First-principles data

## tetragonal Hf1 O4 Sn1 (#115)
DFT (PBE) results
remark: without LO-TO splitting
ω_max(Γ): 666 cm⁻¹

## rhombohedral As1 B2 N1 (#160)
TPSS results
remark: doubtful: it includes the strain energy of another functional's geometry
E_f: 0.17 eV/atom

## rhombohedral Mg2 S1 Se1 (#166), -1.2% biaxial strain parallel to (11-20)
PBEsol+D3(BJ) results
electron effective mass m*: 0.30 m_e

## rhombohedral Cu2 Nb1 O6 Ta1 (#146), at p = 6 GPa
DFT (PBE) results
electron effective mass m*: 0.55 m_e

## cubic InAs (#216), -0.8% biaxial strain parallel to (001)
DFT (PBEsol) results
volume per atom: 28.6 Å^3/atom
observed: unstrained InAs (F-43m): volume = 27.79 Å³/atom (diffraction)

## BiAlO3 (R32)
MACE-MPA-0 (machine-learned potential) results
volume per atom: 12.5 Å^3/atom

## monoclinic N4 Nb1 Ta1 V2 (#6), uniaxial [100] strain of +0.75%
DFT (PBE) results
a-axis lattice constant: 7.493 angstrom
b-axis length: 2.867 angstrom
cell parameter along the c axis: 7.425 angstrom
crystallographic density D_x: 9.044 g/cm³
mean nearest-neighbour (NN) spacing: 2.116 angstrom
shortest V nearest-neighbour distance: 2.062 angstrom

## GaB3N2As2 (R3m)
vdW-DF-C09 results
remark: doubtful: it includes the strain energy of another functional's geometry
E_f: -0.28 eV/atom

## Ge2 N2 Te1, two-dimensional structure
MACE-MPA-0 (machine-learned potential) results
E_f: 0.08 eV/atom

## tetragonal Fe3 Ni3 Pt2 (#99)
DFT (PBEsol) results
a-axis lattice constant: 3.621 angstrom
cell parameter along the c axis: 7.358 angstrom
crystallographic density D_x: 12.63 g/cm³
mean nearest-neighbour (NN) spacing: 2.537 angstrom
shortest Fe nearest-neighbour distance: 2.511 angstrom
longest Fe–X distance (X = first-shell neighbor): 2.677 angstrom

## HfTiC2 (R-3m)
DFT (PBE) results
N(E) within ~0.2 eV of E_F: 0.148 states/eV per atom

## marcasite FeS2, -1% biaxial strain parallel to (001)
DFT-LDA results
elastic strain energy: 3.451 meV per atom
direction-averaged in-plane stress σ_ip (positive for tension): -4.222 GPa

## monoclinic Ge4 Ni1 Pt1 Ru2 (#6)
MACE-MPA-0 (machine-learned potential) results
volume per atom: 15.2 Å^3/atom

## rhombohedral As1 I1 Lu1 Rb1 (#160), at p = 4 GPa
revPBE results
calculated band-gap energy: 1.99 eV

## orthorhombic CuSe2
r²SCAN+D3(BJ) results
N(E) within ~0.2 eV of E_F: 0.470 states/eV per atom

## S1 Se1 Zr1, two-dimensional structure, +3% in-plane biaxial strain
DFT-LDA results
remark: without LO-TO splitting
ω_max(Γ): 306 cm⁻¹